{"compound": "Ga₂O₃ (gallium(III) oxide)", "space_group": "R-3, No. 148", "method": "SCAN", "computed band gap [eV]": 3.29, "expt.": "Ga2O3 (β, monoclinic): band gap = 4.8 eV (approximate)"}
{"compound": "Te (tellurium)", "space_group": "Cmmm, No. 65", "system": "(100) surface plane, 4.5-Å-thick slab", "method": "DFT-PBEsol", "remark": "doubtful", "density of states within about 0.2 eV of the Fermi level [states/eV per atom]": 0.962}
{"compound": "Mg₄TeSe₃", "space_group": "P-43m, No. 215", "system": "antimony on the selenium site (Sb_Se), 1 in every 12 substituted", "method": "DFT-PBEsol", "substitution energy [eV]": 3.17}
{"compound": "SnGe₂O₆", "space_group": "C2, No. 5", "system": "neutral native germanium interstitial (Geᵢ), relative to the pure elements, supercell of 36 atoms", "method": "PBE+D3", "remark": "doubtful: it includes the strain energy of another functional's geometry", "formation energy [eV]": 1.05}
{"compound": "Li", "space_group": "Fm-3m", "method": "DFT (r2SCAN)", "volume [Å³/atom]": 21.0, "expt.": "volume = 21.35 Å³/atom (diffraction)"}
{"compound": "MgZnO₂(11-20) slab", "space_group": "R3m, No. 160", "system": "9.7-Å-thick slab", "method": "DFT (r2SCAN)", "electron affinity [eV]": 3.28}
{"compound": "L12 Fe3Ni", "space_group": "Pm-3m", "system": "(111) surface, 6.0 Å film", "method": "DFT (LDA)", "remark": "doubtful: it includes the strain energy of another functional's geometry", "surface energy [J/m2]": 2.99}
{"compound": "MoSiC₂(11-20) slab", "space_group": "P6₃mc, No. 186", "system": "6.2-Å-thick slab", "method": "DFT-PBE", "density of states within about 0.2 eV of the Fermi level [states/eV per atom]": 0.466}
{"compound": "SnPtS₃Se", "space_group": "Pm, No. 6", "system": "freestanding sheet, 1L nanosheet", "method": "PBE+D3(BJ)", "remark": "doubtful", "ionization potential [eV]": 6.14}
{"compound": "MgHgTe₂", "space_group": "R3m, No. 160", "system": "sodium on the magnesium site (Na_Mg), 1 in every 7 substituted", "method": "DFT-PBEsol", "computed widest gap near the Fermi level [eV]": 0.288, "computed gap between filled and empty levels [eV]": 0.000}
{"compound": "β-copper mercury iodide", "space_group": "I-42m, No. 121", "method": "DFT (LDA)", "remark": "doubtful: it includes the strain energy of another functional's geometry", "formation energy [eV/atom]": -0.46}
{"compound": "SnSb₂Se₂Te₂", "space_group": "R3m, No. 160", "system": "freestanding sheet, 1L nanosheet", "method": "LAK", "hole mass (harmonic mean over directions) [m_e]": 0.257}
{"compound": "Ca2SeTe", "space_group": "R3m", "system": "(11-20) surface, 4.7 Å film", "method": "DFT-PBEsol", "ionization potential [eV]": 5.44}
{"compound": "Pt₂GeSi", "system": "film with its surfaces parallel to the (001) planes, ≈11-Å-thick layer, indices in the ordered crystal's lattice basis", "method": "DFT-PBEsol", "work function [eV]": 4.69}
{"compound": "K₂AuSb", "space_group": "Cmcm, No. 63", "method": "DFT-PBE", "volume [Å³/atom]": 35.2}
{"compound": "ScAlO₃ (scandium aluminate)", "space_group": "R-3c, No. 167", "method": "DFT-PBE", "remark": "doubtful: the cell is unstable against strain in DFT", "elastic constant C11 [GPa]": 212.2, "elastic constant C12 [GPa]": 356.8, "elastic constant C13 [GPa]": 83.73, "elastic constant C33 [GPa]": 301.9, "elastic constant C44 [GPa]": 95.93}
{"compound": "M'-YTaO4", "space_group": "P2/c", "system": "(010) surface, 5.4 Å film", "method": "DFT-PBE", "electron affinity [eV]": 2.85}
{"compound": "Na₃Li₃Bi₂(11-20) slab", "space_group": "P-6m2, No. 187", "system": "10.4-Å-thick slab", "method": "DFT-PBE", "ionization potential [eV]": 3.52}
{"compound": "Si2GeC", "space_group": "P-4m2", "method": "DFT (LDA)", "density of states within about 0.4 eV of the Fermi level [states/eV per atom]": 0.186}
{"compound": "BN (boron nitride)", "space_group": "P-6m2, No. 187", "method": "DFT (LDA)", "volume [Å³/atom]": 8.7, "expt.": "BN (F-43m): volume = 5.91 Å³/atom (diffraction)"}
{"compound": "Zr3Ga2", "space_group": "P4/mbm", "system": "(100) surface, 7.3 Å film", "method": "DFT (LDA)", "remark": "doubtful: it includes the strain energy of another functional's geometry", "surface energy [J/m2]": 2.30}
{"compound": "CoNiSi₄(101) slab", "space_group": "P4/mmm, No. 123", "system": "9.2-Å-thick slab", "method": "DFT-PBEsol", "density of states within about 0.2 eV of the Fermi level [states/eV per atom]": 0.224}
{"compound": "Al₃PAsSb", "space_group": "Imm2, No. 44", "method": "DFT-PBE", "computed band gap [eV]": 1.12}
{"compound": "SnSi2O6", "space_group": "C2", "method": "DFT-PBEsol", "energy of mixing from SiO2 and SnO2 in the P3221 structure [meV/atom]": 10.98}